TmHg (Pm-3m): calculated and measured properties

Lattice constant a. Calculations give 3.75 Å with GGA-PBE, 3.614 Å with DFT-LDA and 3.667 Å with GGA-PBEsol. Experiment gives 3.632 Å (CsCl type, 298 K).

Volume. Calculations give 25.36 Å³/atom with PBE+D3+U, 24.8 Å³/atom with GGA-PBE, 23.6 Å³/atom with DFT-LDA, 24.79 Å³/atom with PET-OMat-S (machine-learned potential), 24.92 Å³/atom with SevenNet-0 (machine-learned potential), 24.09 Å³/atom with r²SCAN and 24.65 Å³/atom with GGA-PBEsol. Experiment gives 23.96 Å³/atom (diffraction).